| crystal | symmetry | system | functional | remark | result | experiment |
|---|---|---|---|---|---|---|
| ruthenium aluminum chloride (RuAlCl$_6$) | R$\bar{3}$m | [0001] axis strained uniaxially by -1% | LDA | not the ground state | net magnetization 0.00 μB per atom | - |
| W$_2$Al$_2$S$_5$O$_3$ | P1 | - | HSEsol | - | volume 15.4 Å³ per atom | - |
| BiSbTe$_5$ | Cm | - | rVV10 | - | volume 37.3 Å³ per atom | - |
| Ca-Zn-Pb compound CaZnPb | P6$_3$mc | 0.5 GPa | HSE06 | without LO-TO splitting | highest-frequency Γ mode without LO–TO splitting 212 cm-1 | - |
| Sr$_2$AlAsO$_6$ | Fm$\bar{3}$m | +2% axial strain along [111] at fixed cross-section | PBEsol | doubtful | static dielectric constant κ 19.8 | - |
| Sc-Zn-In compound Sc$_2$ZnIn | Fm$\bar{3}$m | - | HSE06 | - | volume 20.7 Å³ per atom | - |
| N$_2$S$_3$O$_2$ | C2/c | 6 GPa | PET-OMat-S+D3(BJ) (machine-learned potential) | - | lowest zone-center optical phonon frequency (negative if imaginary) 47.16 cm-1 | - |
| Rb$_2$K$_3$AgO$_2$Te | Pmm2 | +3% equibiaxial strain in (100) | r2SCAN+D4 | - | static dielectric constant κ 7.9 | - |
| CdZn$_4$Se$_4$Te | R3m | 2 GPa | Stillinger-Weber (force field) | - | lowest zone-center optical phonon frequency (negative if imaginary) 38.00 cm-1 | - |
| Zn$_6$S$_5$Te | Cm | [010] axis strained uniaxially by +2% | r2SCAN | - | lowest zone-center optical phonon frequency (negative if imaginary) 50.10 cm-1 | - |
| germanium monosulfide | P2$_1$3 | - | PET-MAD-S 1.6 (machine-learned potential) | - | volume 23.1 Å³ per atom | GeS (Pnma): volume = 20.48 Å³/atom (diffraction) |
| Ni-Au compound NiAu$_5$ | Cmmm | - | r2SCAN | - | a 4.087 Å; unit-cell edge length b 11.97 Å; c-axis length 4.021 Å; density 17.61 g cm⁻³; average nearest-neighbor distance ⟨d$_{NN}$⟩ 2.787 Å | - |
| HgZn$_3$S$_3$Te | R3m | [1$\bar{1}$00] axis strained uniaxially by +0.8% | Stillinger-Weber (force field) | - | energy difference ΔE with respect to the unstrained lattice 0.353 meV/atom; tension-positive uniaxial stress 0.655 GPa | - |
| MoCr7 | I4/mmm | +2% biaxial strain in the (001) plane | r2SCAN | - | lowest zone-center optical phonon frequency (negative if imaginary) 162.4 cm-1 | - |
| hafnium tungsten carbide (Hf$_3$WC$_4$) | Pm$\bar{3}$m | - | PBEsol | - | bulk modulus B 287 GPa | - |
| strontium barium lead sulfide (Sr$_2$BaPbS$_4$) | P2/m | - | DD-r2SCANH | - | theoretical E$_{gap}$ 3.75 eV | - |
| CaRhGeSi$_2$ | I4mm | in the unit cell of SrRhGeSi$_2$ | r2SCAN+SOC | - | D(E) averaged from about 0.2 eV below to about 0.2 eV above E$_F$ 0.370 states/eV per atom | - |
| In$_3$BN$_4$ | P$\bar{4}$3m | 3 GPa | r2SCAN | - | a 4.616 Å; density 6.945 g cm⁻³; average nearest-neighbor distance ⟨d$_{NN}$⟩ 1.826 Å; min. B–1NN distance 1.632 Å; maximum distance from B to its first-shell neighbors 1.632 Å; relative change in volume ΔV/V$_0$ -1.628 % | - |
| AgSbO3 | C2/m | - | PBEsol+D3(BJ) | doubtful: it includes the strain energy of another functional's geometry | ΔE$_f$ -1.08 eV atom⁻¹ | - |
| SrCaLa$_4$C$_2$Sn$_2$ | I4/mmm | - | r2SCAN | doubtful: the cell and its end members may not have kept one structure | mixing enthalpy with respect to P4/mmm CaLa$_2$CSn and P4/mmm SrLa$_2$CSn 2.510 meV/atom | - |
| Cd4Se3Te | Cmmm | - | HSE12 | - | theoretical E$_{gap}$ 0.00 eV | - |
| gold silicide (Au$_5$Si) | P$\bar{6}$2m | - | r2SCAN | - | density 16.35 g cm⁻³; average nearest-neighbor distance ⟨d$_{NN}$⟩ 2.851 Å; a 5.013 Å; c-axis length 4.728 Å; average Au-site bond length (12 nearest neighbors) 2.897 Å | - |
| Ba$_4$AsP$_{11}$ | P1 | - | PBEsol | doubtful | directionally averaged hole effective mass (harmonic mean) 0.865 m_e | - |
| MgAlGaSnAs4 | I-4 | at 4 GPa | MACE-MPA-0 (machine-learned potential) | - | volume 24.5 Å³ per atom | - |